Calculated properties

r²SCAN+rVV10 predicts that RbCuSc₂Se₄ in Cmcm has an electron density-of-states effective mass of 1.46 m_0, a m*e along the lightest axis of 0.40 m_0, a m*e along the heaviest axis of 3.13 m_0, a splitting between the lowest and next conduction bands at the conduction band minimum of 0.13 eV, a DOS effective mass md* for holes of 0.70 m_0 and a lowest hole effective mass in any crystal direction of 0.32 m_0.
r²SCAN+rVV10 predicts that SrZn₂P₂ in P-3m1 has a calculated energy gap of 1.05 eV. Measurements on it find an optical gap of 1.7 eV (an indirect gap, at an unstated temperature, from a diffuse-reflectance Tauc plot, on a powder).